Crystal & Symmetry & Case & Functional & Remark & Result & experiment \\
\hline
CTe14 & R-3m & - & SevenNet-l3i5+D3(BJ) (machine-learned potential) & - & average volume per atom 35.2 Å3/atom & - \\
Mg5CoS6 & C2/m, #12 & - & r2SCAN meta-GGA & doubtful: the run may have ended in a false, metastable or unconverged electronic or spin state & enthalpy of formation -1.41 eV atom⁻¹ & - \\
Li2ThBi2 & P-3m1, #164 & P = 2 GPa & GGA-PBEsol & - & me* 0.30 m0 & - \\
Ti3Fe4In & P4/mmm, #123 & - & HSE06 hybrid DFT & doubtful: it includes the strain energy of another functional's geometry & enthalpy of formation 0.20 eV atom⁻¹ & - \\
V2Au3Zn & P4/mmm, #123 & - & SOGGA11 & not the ground state; doubtful & average volume per atom 15.8 Å3/atom & - \\
ScAgSe2 & P-3m1, #164 & biaxial ε∥ = +1.5%, (10-10) plane & r2SCAN meta-GGA & doubtful & me* 0.55 m0 & - \\
Nb2GeAs3 & P-4m2, #115 & - & GGA-PBEsol & - & elastic stiffness constant C33 300.3 GPa; elastic stiffness constant C44 75.07 GPa; νH 0.279; longitudinal sound speed in the polycrystalline material 5.639 km/s; polycrystalline transverse sound velocity 3.122 km/s; elastic-constant Debye temperature TD 403.0 K & - \\
Ba2Ni2Pd2Sb3 & I-4m2, #119 & - & DFT-LDA & - & density of electronic states g(E) within roughly 0.2 eV on either side of the Fermi level 0.591 states/eV per atom & - \\
Pb3CdSe4 & P4/mmm, #123 & - & WC & - & density of electronic states g(E) within roughly 0.2 eV on either side of the Fermi level 0.025 states/eV per atom & - \\
Ca2Fe2Pb2C & C2/m, #12 & - & PET-OMat-S (machine-learned potential) & - & enthalpy of formation -0.05 eV atom⁻¹ & - \\
SnTi3C2Se2 & P3m1 & at 6 GPa & SevenNet-0 (machine-learned potential) & - & average volume per atom 14.5 Å3/atom & - \\
CdO & P3m1, #156 & - & LAK & - & calculated minimum vertical band gap 0.230 eV & CdO (Fm-3m): smallest direct gap = 2.28 eV (100 K, thermoreflectance) \\
Ti2Pt3S3Se7 & P3m1, #156 & [11-20]–[1-100] shear strain: +3.6% & r2SCAN+D3(BJ) & - & density of electronic states g(E) within roughly 0.4 eV on either side of the Fermi level 0.222 states/eV per atom; total energy per atom referenced to zero strain 4.469 meV/atom; stress in shear 1.919 GPa & - \\
beta-GaN & - & under uniaxial strain of -1.6% in the [110] direction & r2SCAN meta-GGA & - & average volume per atom 11.3 Å3/atom & unstrained GaN (P63mc): volume = 11.52 Å³/atom (diffraction) \\
C10H6As4Te4 & Fmmm, #69 & - & HSE06+D3(BJ) & - & average volume per atom 18.2 Å3/atom & - \\
Ga7As3Sb4 & R3, #146 & - & r2SCAN meta-GGA & - & average volume per atom 26.1 Å3/atom & - \\
Co7Fe & Imm2, #44 & - & GGA-PBEsol & - & enthalpy of formation 0.02 eV atom⁻¹ & - \\
In4SiO8 & C2/m, #12 & - & r2SCAN meta-GGA & doubtful & reciprocal of the direction-averaged inverse hole effective mass 6.912 m0 & - \\
CsAuS2 & Cmcm, #63 & - & HSE06 hybrid DFT & - & calculated bandgap energy 2.12 eV & - \\
Ba2HgSe2F2 & P-4m2, #115 & - & GGA-PBEsol & - & average volume per atom 24.2 Å3/atom & - \\
CaNiSb2 & P4/nmm, #129 & - & PBEsol+SOC & - & density of electronic states g(E) within roughly 0.2 eV on either side of the Fermi level 0.504 states/eV per atom & - \\
K2CO3 & P21/m, #11 & using the Ag2CO3 cell parameters & TASK & - & calculated minimum vertical band gap 6.797 eV & - \\
Mn6GaGe & P4/mmm, #123 & - & rVV10 & not the ground state & lowest optical-branch frequency at the BZ center (negative for an imaginary mode) 127.5 1/cm & - \\
Y3PbC & Pm-3m, #221 & biaxial ε∥ = +0.8%, (110) plane & HSE06 hybrid DFT & - & density of electronic states g(E) within roughly 0.2 eV on either side of the Fermi level 0.385 states/eV per atom & - \\